DFT results

NbPtSi2 (Pmmm); PET-OMAD-S (machine-learned potential); shear modulus (Hill average) 60.57 GPa; Young's modulus (Hill average) 165.0 GPa; Poisson's ratio (Hill average) 0.362; longitudinal speed of sound in a polycrystal 5.294 km/s; transverse speed of sound in a polycrystal 2.461 km/s; elastic Debye temperature 340.0 K
Hg2SSe (P3m1); Stillinger-Weber (force field); shear modulus (Hill average) 21.29 GPa; Young's modulus (Hill average) 57.07 GPa; elastic constant C11 89.76 GPa; elastic constant C12 46.86 GPa; elastic constant C13 42.13 GPa; elastic constant C33 93.55 GPa
InAlN2 (#156), using the ScAlN2 cell parameters; MACE-MPA-0 (machine-learned potential); shear modulus (Hill average) 53.73 GPa; Young's modulus (Hill average) 146.9 GPa; elastic constant C11 262.7 GPa; elastic constant C12 139.1 GPa; elastic constant C13 137.2 GPa; elastic constant C33 316.8 GPa
CdI2-type HfSe2; DFT-LDA; shear modulus (Hill average) 29.04 GPa; Young's modulus (Hill average) 70.23 GPa; elastic constant C11 128.1 GPa; elastic constant C12 25.81 GPa; elastic constant C13 10.19 GPa; elastic constant C33 52.19 GPa
CdO (F-43m); DFT (PBEsol); shear modulus (Hill average) 15.79 GPa; Young's modulus (Hill average) 45.11 GPa; elastic constant C11 113.3 GPa; elastic constant C12 100.5 GPa; elastic constant C44 28.46 GPa
Hf2WC3 (#139); PET-OMat-S (machine-learned potential); shear modulus (Hill average) 178.4 GPa; Young's modulus (Hill average) 435.1 GPa; elastic constant C11 479.3 GPa; elastic constant C12 183.0 GPa; elastic constant C13 103.5 GPa; elastic constant C33 589.4 GPa
β-Mg3As2 (P-3m1); PET-OMAD-S (machine-learned potential); shear modulus (Hill average) 24.47 GPa; Young's modulus (Hill average) 63.78 GPa; elastic constant C11 97.08 GPa; elastic constant C12 45.05 GPa; elastic constant C13 29.98 GPa; elastic constant C33 85.99 GPa
CoPtCu2 (#99); MACE-MPA-0 (machine-learned potential); shear modulus (Hill average) 72.27 GPa; Young's modulus (Hill average) 189.1 GPa; elastic constant C11 282.3 GPa; elastic constant C12 78.48 GPa; elastic constant C13 138.8 GPa; elastic constant C33 203.0 GPa
Hf3Ru2CoAs3 (#38); MACE-MPA-0 (machine-learned potential); shear modulus (Hill average) 78.75 GPa; Young's modulus (Hill average) 209.6 GPa
Sr2CdAlBi4 (#119); PET-OMAD-S (machine-learned potential); shear modulus (Hill average) 18.24 GPa; Young's modulus (Hill average) 46.68 GPa; elastic constant C11 59.87 GPa; elastic constant C12 35.05 GPa; elastic constant C13 24.50 GPa; elastic constant C33 40.93 GPa
zinc blende AlN; DFT-LDA; shear modulus (Hill average) 123.2 GPa; Young's modulus (Hill average) 309.9 GPa; elastic constant C11 301.3 GPa; elastic constant C12 168.3 GPa; elastic constant C44 186.1 GPa; vs experiment: AlN (P63mc): shear modulus = 130 GPa (polycrystal, ultrasonic), Young's modulus = 330 GPa (commercial ceramic)
ZrPdSi2 (Pmn21); PET-OMat-S (machine-learned potential); shear modulus (Hill average) 52.92 GPa; Young's modulus (Hill average) 141.4 GPa; Poisson's ratio (Hill average) 0.336; longitudinal speed of sound in a polycrystal 5.681 km/s; transverse speed of sound in a polycrystal 2.825 km/s; elastic Debye temperature 375.4 K
3R-WS2 (#160); GFN1-xTB (tight binding); shear modulus (Hill average) 38.56 GPa; Young's modulus (Hill average) 95.86 GPa; energy relative to the trigonal prismatic (2H) structure -1.11 meV/atom; Poisson's ratio (Hill average) 0.243; vs experiment: WS2 (P63/mmc): Young's modulus = 302.4 GPa (monolayer)
CuCsClI (P4/mmm); DFT (PBEsol); shear modulus (Hill average) 5.77 GPa; Young's modulus (Hill average) 15.35 GPa; elastic constant C11 13.89 GPa; elastic constant C12 12.20 GPa; elastic constant C13 5.91 GPa
Zn2STe (#160); PET-OMat-S (machine-learned potential); shear modulus (Hill average) 22.88 GPa; Young's modulus (Hill average) 59.67 GPa; elastic constant C11 87.14 GPa; elastic constant C12 32.84 GPa; elastic constant C13 29.54 GPa; elastic constant C33 99.23 GPa
Fe3Co4Pt (I4/mmm); EAM (force field) (remark: doubtful: it relaxed to a cell whose proportions differ from the given one's by over 8%); shear modulus (Hill average) 77.39 GPa; Young's modulus (Hill average) 207.8 GPa; elastic constant C11 369.5 GPa; elastic constant C12 97.98 GPa; elastic constant C13 196.3 GPa; elastic constant C33 261.0 GPa